Q: What does DFT-PBE give for a (110)-oriented film of indium metal (thickness: approx. 15 Å)?
A: The lattice constant a is 4.628 Å, the lattice constant b is 4.873 Å, the mean distance to the nearest neighbour is 3.293 Å and the height between the outermost atoms is 11.86 Å.

Task: estimate the DFT-PBEsol result for a Ga dopant on a Si site (3-fold site) in Si2CGe in P63mc (6.25% Ga doping) (remark: doubtful).
Answer: lattice constant c 11.94 Å and change in volume per atom 1.230 %

Q: What does DFT-PBE give for a freestanding sheet of GeCrTe3?
A: The mean electron mass is 0.64 electron masses.

Q: What does rev-vdW-DF2 give for a freestanding sheet of GeBiSbTe4 in R3m (layer number N = 1)?
A: The mean distance to the nearest neighbour is 3.019 Å, the height between the outermost atoms is 10.99 Å and the lattice constant a is 4.299 Å.

Q: What does rev-vdW-DF2 give for a neutral Te-on-Nb antisite (next to 3 Se and 3 Te) in ordered NbWSe2.5Te1.5 in P3m1 (36 atoms per supercell)?
A: The mean outward shift of the defect site's first shell of neighbours is 0.281 Å and the largest shift of a host atom is 0.364 Å.

Q: What does PET-MAD-S 1.6 (machine-learned potential) give for Mg substituting for Sr in cubic SrTiO3 in Pm-3m (1 in 8)?
A: The substitution energy is 3.45 eV.

Q: What does DFT-PBEsol give for ordered CoGe0.5Si0.5 in C2/m (remark: doubtful: it includes the strain energy of another functional's geometry)?
A: The energy of formation is -0.44 eV per atom.

Q: What does DFT-r2SCAN give for a neutral O interstitial in stishovite (SiO2) in P42/mnm (under -3.6% of biaxial strain in the (001) plane, 24-atom cell, Si-rich) (remark: doubtful: it includes the strain energy of another functional's geometry)?
A: The defect formation energy is 10.30 eV.

Task: estimate the DFT-PBE result for KAg in P4/mmm.
Answer: density of states within about 0.4 eV of the Fermi level 0.190 states/eV per atom, Drude plasma energy (mean over directions) 2.359 eV, Drude plasma energy (in the basal plane) 2.364 eV, Drude plasma energy (along c) 2.349 eV, resistivity times mean free path, ρλ (mean over directions) 57.57 10⁻¹⁶ Ω m² and resistivity times mean free path, ρλ (in the basal plane) 57.09 10⁻¹⁶ Ω m²

Q: What does DFT-r2SCAN give for the (110) surface of chalcopyrite CuGaTe2 in I-42d (8.6 Å film)?
A: The ionization potential is 4.95 eV.

Experiment gives bulk HfGeTe4 (Cmc21) an optical gap of 0.6 eV (assuming an indirect gap, at room temperature, from a Tauc plot of absorption).
Q: What does HSE06@PBE give for the (110) HfGeTe4 surface in Cmc21 (thickness t = 7.7 Å)?
A: The computed band gap is 1.21 eV.

Q: What does DFT (LDA) give for a P dopant on a S site in ordered PtS0.5Se1.5 in P3m1 (1 of 4 replaced)?
A: The density of states within about 0.4 eV of the Fermi level is 0.243 states/eV per atom.

Task: estimate the r2SCAN+rVV10 result for Na2BaMgPNO8 in P3 (remark: doubtful: it includes the strain energy of another functional's geometry).
Answer: energy of formation -2.17 eV per atom

Q: What does DFT-PBEsol give for a Mn dopant on a W site in WRe in Cmmm (6.25% Mn doping)?
A: The lattice constant a is 3.106 Å, the lattice constant b is 4.420 Å, the lattice constant c is 4.393 Å, the mean distance from the doped site to its 8 nearest neighbours is 2.686 Å and the change in volume per atom is -0.665 %.

Q: What does DFT (LDA) give for the (110) ordered Mg0.5Hg0.5S surface in P4/mmm (thickness t = 13.6 Å) (remark: doubtful: it includes the strain energy of another functional's geometry)?
A: The surface energy is 0.57 J/m².

Task: estimate the PET-OMat-S (machine-learned potential) result for an As dopant on a Cd site in L12 Pt3Cd (1 of 8 replaced).
Answer: substitution energy 0.40 eV